tetragonal BaTiO3 [P4mm], +1% uniaxial strain along [001]
functional: GW (G0W0 from LDA)
calculated E_g (direct): 4.002 eV
lab value: unstrained BaTiO3 (P4mm): smallest direct gap 3.05 eV (298 K, optical absorption)

Li2TaNbO6 [C2/c]
functional: DFT (LDA)
calculated electronic band gap: 3.64 eV

As3 Ga2 In1 [P6₃mc]
functional: r2SCAN+D3(BJ)-ATM
calculated E_g (direct): 0.365 eV

rock salt ErSb [Fm3̄m], -2% biaxial strain in the (111) plane
functional: RPBE
magnetization M: 1.39 Bohr magnetons per atom

SnCdSe2 [P4/mmm]
functional: DFT (PBEsol)
mass per unit volume: 6.709 g/cc
mean nearest-neighbour distance: 2.885 Å
cell length a: 4.085 Å
unit cell dimension c: 5.770 Å
mean Cd-site bond distance (CN = 6): 2.888 Å

rock salt AgBr [Fm3̄m]
functional: PBE+D4
remark: without LO-TO splitting
highest phonon wavenumber at q = 0 (without LO–TO splitting): 88 cm^-1
lab value: highest zone-centre phonon 79 cm⁻¹ (290 K, far-infrared reflection)

Al2 Ca1 O6 Zr1 [R32]
functional: DFT (PBEsol)
mass per unit volume: 4.763 g/cc
mean nearest-neighbour distance: 1.932 Å
cell length a: 5.208 Å
unit cell dimension c: 12.52 Å
mean Ca-site bond distance (CN = 3): 2.232 Å

Ta₃AlC₂ MAX phase, +2% uniaxial strain along [0001]
functional: DFT (r2SCAN)
density of states N(E) averaged over approximately E_F ± 0.4 eV: 0.164 states/eV per atom
strain energy E_s: 5.251 meV atom⁻¹
stress along the uniaxial loading direction (positive for tension): 6.559 GPa

Mo1 Si4 V2 Zr1 [Pmm2], on the lattice of HfZrV2Si4
functional: DFT (PBE)
calculated electronic band gap: 0.00 eV

ordered In₀.₅Ga₀.₅Se₀.₇₅Te₀.₂₅, atomically thin sheet, +0.75% biaxial strain in its plane
functional: DFT (PBEsol)
remark: doubtful
ionization potential: 5.34 eV

O3 Se1 Sn2 [R3̄m]
functional: SevenNet-l3i5 (machine-learned potential)
remark: without LO-TO splitting
highest phonon wavenumber at q = 0 (without LO–TO splitting): 530 cm^-1

Cr1 Hf1 N3 Ti1 [I4mm], +2.25% shear strain between [110] and [001]
functional: CHGNet 0.3.0 (machine-learned potential)
strain energy E_s: 0.697 meV atom⁻¹
shear stress: 0.987 GPa